{"formula": "VHfB4", "sg": "P6/mmm", "case": "dilute Cu impurity", "xc": "r2SCAN", "solution energy of Cu [eV]": 0.75, "ΔH_sol(Cu) at saturation [eV]": 0.75, "Cu solute misfit volume ΔV [Å^3]": -2.8, "heat of solution at saturation minus that from the element [eV]": 0.00}
{"formula": "ordered Hf0.5Zr1.5N", "sg": "P-3m1", "case": "dilute Cd impurity", "xc": "r2SCAN", "solution energy of Cd on the Hf site [eV]": 1.91, "Hf-site substitutional solution enthalpy of Cd at solute saturation [eV]": 2.22, "relaxation volume of Cd on the Hf site [Å^3]": 3.3}
{"formula": "thallium cadmium chloride (TlCdCl3)", "sg": "Pnma", "case": "(1 0 2)-oriented surface", "xc": "r2SCAN+rVV10", "surface energy per unit area [J/m²]": 0.27}
{"formula": "CuLaSe2", "sg": "P21/c", "xc": "r2SCAN+rVV10", "volume [A^3/atom]": 22.9, "measured": "volume 23.06 Å³/atom (diffraction)"}
{"formula": "Cu2O", "sg": "Pn-3m", "xc": "DD-RSH-CAM with spin-orbit coupling", "calculated bandgap energy [eV]": 2.21, "measured": "band gap 2.2 eV (0 K)"}
{"formula": "Al4CdAs4S", "sg": "R3m", "case": "(11-20)-oriented surface", "xc": "HSE06, as a correction to r2SCAN+rVV10", "ionisation potential at the HSE06 level [eV]": 5.77, "depth of the HSE06 conduction band minimum below the vacuum level [eV]": 3.53}
{"formula": "ordered K0.5Li0.5BiS2", "sg": "Cmcm", "xc": "HSE06", "calculated E_g (direct) [eV]": 1.47}
{"formula": "Be2CdSe3", "sg": "Fdd2", "case": "interstitial silver", "xc": "r2SCAN, against HSE06's band edges", "donor level below the CBM [eV]": 0.69, "deepest defect transition level, from the nearer of the VBM and CBM [eV]": 0.69}
{"formula": "Zr3GeN", "sg": "Cmcm", "case": "compare: mixture", "xc": "LDA", "V_LDA [A^3/atom]": 16.12, "energy of formation ΔE_f (DFT-LDA) [eV atom⁻¹]": -1.388}
{"formula": "ZrPbO4", "sg": "I41/a", "xc": "r2SCAN", "shear elastic modulus [GPa]": 42, "modulus of elasticity in tension [GPa]": 116}
{"formula": "ScCeSb", "sg": "I4/mmm", "xc": "r2SCAN", "volume [A^3/atom]": 28.3}
{"formula": "ZrHf5N6", "sg": "C2/m", "xc": "PBEsol", "calculated density [g cm⁻³]": 12.88, "E_hull (compound itself excluded from the hull) [meV atom⁻¹]": 22, "density of states at the Fermi level [per eV per atom]": 0.29}
{"formula": "Rh5Zr3", "sg": "Cmcm", "xc": "r2SCAN", "formation enthalpy [eV atom⁻¹]": -0.86}
{"formula": "AuKI3", "sg": "P21/c", "xc": "HSE06", "calculated bandgap energy [eV]": 0.85}
{"formula": "In2MgGeO6", "sg": "R3", "xc": "r2SCAN", "shear elastic modulus [GPa]": 87, "modulus of elasticity in tension [GPa]": 222}
{"formula": "V6OsSi", "sg": "Pm-3", "case": "(211) surface", "xc": "r2SCAN", "workfunction [eV]": 4.25}